First-principles data

We ran r²SCAN+U on WNiO4 (P2/c) and found that its highest magnetic moment on any atom is 1.70 Bohr magnetons, its saturation magnetic polarisation Js is 0.00 T and its energy change from FM to the most stable non-FM ordering is -8 meV per magnetic atom. In the lab, it shows an ordered moment of 2.25 μB (single crystal, for Ni, single-crystal neutron diffraction). When Y3LaPbGe3O13 (P-3) (temperature: 300) is calculated with Boltzmann equation in PET-MAD, on a structure that the potential relaxed and DFT didn't, the coherence (tunnelling) conductivity normalised to total κL at 300 K (BTE, MLIP force constants) is 49.35 %, the relative weight of the four-phonon channel in the scattering of phonons that carry heat, from MLIP-based Boltzmann transport at 300 K is 6.1 %, the κ-weighted median phonon MFP (MLIP, BTE, 300 K) is 3.0 nm, the MLIP lattice thermal conductivity in the a direction at 300 K from the phonon BTE is 0.94 W/(m·K), the lattice thermal conductivity κb at 300 K from BTE calculations with an ML potential is 0.94 W/(m·K) and the c-axis lattice thermal conductivity at 300 K from the Boltzmann transport equation with a machine-learned potential is 1.52 W/(m·K). We ran r2SCAN meta-GGA on Zr3ScN4 (Pm-3m) and found that its minimum over directions of the phonon-limited resistivity ρ at 300 K (r2SCAN, with SOC correction if any) is 12.72 μΩ cm. When Ga3OCl5 (P-1) is calculated with r²SCAN+rVV10, the net spin moment is 0.00 μB per atom. We ran r²SCAN+U on Na3CaFe2P3O12 (R-3c) and found that its shear modulus G is 29 GPa and its Young's modulus is 79 GPa. When Cu2Y2O5 (P-62m) is calculated with r²SCAN+U, the net spin moment is 0.00 μB per atom. We ran strained cells' levels (r²SCAN, without spin-orbit coupling) on SnS (P2_13) (temperature: 300, bands: hse06, carriers: holes, doping: 19) and found that its deformation potential constant for holes is 1.7 eV. We ran r²SCAN+U on PdFe2MgO6 (R3) and found that its ρ is 5.43 g/cm3 and its E_hull (compound itself excluded from the hull) is 16 meV per atom. We ran HSE06 with spin-orbit coupling on PbMg2As2 (P6_3/mmc) and found that its offset of the lowest direct bandgap above the fundamental bandgap (HSE06 hybrid functional with spin–orbit interaction) is 0.52 eV and its SOC-induced band gap narrowing (HSE06) is 0.26 eV. When the MgBr2·6H2O(110) surface (C2/m) is calculated with r²SCAN+rVV10, the VBM depth below vacuum is 6.87 eV. We ran HSEsol on CaTi2O5 (Cmcm) and found that its theoretical electronic band gap is 4.09 eV. When IrVGe (F-43m) is calculated with r2SCAN meta-GGA, the bulk modulus B0 is 205 GPa. When CrTl2LiF6 (Fm-3m) (element: Li) is calculated with harmonic phonons (r²SCAN, with PBEsol+U's Born charges), the 1D u_rms(Li) at 0 K (r2SCAN) is 0.1254 angstrom and the 1D u_rms(Li) at 298 K (r2SCAN) is 0.274 angstrom. We ran r2SCAN meta-GGA on La2Si2P5H (P2_1) and found that its ρ is 3.95 g/cm3, its E_hull (compound itself excluded from the hull) is -1 meV per atom and its cohesion energy is 4.49 eV per atom. When AlHg2AgTe4 (I-42m) (temperature: 600, bands: hse06, carriers: electrons, doping: 19) is calculated with AMSET without the carriers' screening of phonons (r²SCAN's bands fitted to HSE06's, with spin-orbit coupling), the Seebeck coefficient calculated with AMSET at 600 K and an electron concentration of 10¹⁹ cm⁻³ is -107 uV/K, the peak n-type thermoelectric power factor S²σ at 600 K from AMSET is 3.6 μW/(cm K²), the n-type PF_max at 600 K (AMSET, best axis) is 3.8 μW/(cm K²), the n-type power factor anisotropy at 600 K (AMSET, best-axis peak over worst-axis value at the same doping) is 1.2 and the ZT at optimal n-type doping (T = 600 K, assumed κL) is 0.18. We ran r²SCAN+rVV10 on ReHfK2O6 (P-6m2) and found that its ΔEf is -2.41 eV per atom. We ran r²SCAN+rVV10 on Sc3P2Te (P-3m1) and found that its bulk modulus B0 is 92 GPa. When TaLaO4 (C2/c) is calculated with r2SCAN meta-GGA, the total (electronic + ionic) dielectric constant is 22.2. Experimentally, TaLaO4 (monoclinic P21/c) has a static permittivity of 21.2 (ceramic, 300 K, infrared reflectivity fit). We ran r2SCAN meta-GGA on the TaHf3Sc8N12(101) surface (C2) and found that its specific surface energy is 1.52 J m-2. We ran r2SCAN meta-GGA on the Zn3Ir3TiHf2(001) surface (Cmcm) and found that its WF is 4.17 eV. We ran r2SCAN meta-GGA on ordered Cu2MgHf0.5Ti0.5O4 (C2) and found that its volume is 11.9 Å³ per atom. We ran r²SCAN+U on MgCu5O8 (I-4m2) and found that its shear modulus G is 65 GPa and its Young's modulus is 174 GPa. We ran r²SCAN, for one domain at 0 K on NbRbO3 (P4mm) and found that its magnitude of the longitudinal piezoelectric coefficient d33 along c is 33.5 pC/N. We ran Boltzmann equation in r²SCAN, with Al's mass set to 9 on Al2GeSe (I-42d) (temperature: 300, mass of: Al, mass: 9.0) and found that its average lattice thermal conductivity at 300 K (BTE, r2SCAN) with the atomic mass of one element changed is 33.46 W/(m·K), its lattice thermal conductivity along the most conductive direction at 300 K (BTE, r2SCAN, atomic mass of one element changed) is 34.93 W/(m·K), its lowest directional κL at 300 K (r2SCAN, phonon BTE, mass of one element altered) is 30.51 W/(m·K), its lattice thermal conductivity anisotropy κ_max/κ_min at 300 K with one element's mass changed (BTE, r2SCAN) is 1.14, its mean phonon thermal conductivity of the isotopically pure crystal at 300 K from the Boltzmann transport equation in r2SCAN, with the mass of one element altered is 41.11 W/(m·K) and its average phonon linewidth-to-frequency ratio at 300 K from the r2SCAN Boltzmann transport equation with the mass of one element modified is 0.70 %. We ran r2SCAN meta-GGA on the AlCsSi16(331) surface (Fd-3m) and found that its specific surface energy is 1.06 J m-2. We ran r2SCAN meta-GGA on Sc3BN (Cmcm) and found that its shear modulus G is 86 GPa and its Young's modulus is 210 GPa. When Ni2Fe (Cmmm) is calculated with r2SCAN meta-GGA, the net spin moment is 1.47 μB per atom. Measurements on Ni2Fe (alloy, Fm-3m) find a saturation moment per atom of 1.444 μB (2 K, SQUID). When TiMgO3 (R-3c) is calculated with r2SCAN meta-GGA, the ρ is 3.91 g/cm3, the E_hull (compound itself excluded from the hull) is 127 meV per atom and the cohesion energy is 6.10 eV per atom. When TiMgO3 (geikielite, R-3) is measured, the density is 3.895 g/cm³. When Sc2PdGe3 (P63/mmc) is calculated with r2SCAN meta-GGA, the volume is 18.2 Å³ per atom. When InCdSbTe (R3m) is calculated with G0W0@r²SCAN (with r²SCAN's spin-orbit coupling added), the theoretical direct QP gap (G₀W₀+SOC) is 0.57 eV and the theoretical energy difference between the lowest direct and fundamental quasiparticle gaps (G₀W₀ including spin–orbit coupling) is 0.00 eV. We ran HSE06+D3 on anatase TiO2 (I41/amd) and found that its volume is 11.1 Å³ per atom. In the lab, it shows a volume of 12.01 Å³/atom (diffraction). When V2CrO4 (Imma) is calculated with r²SCAN+U, the volume is 10.7 Å³ per atom.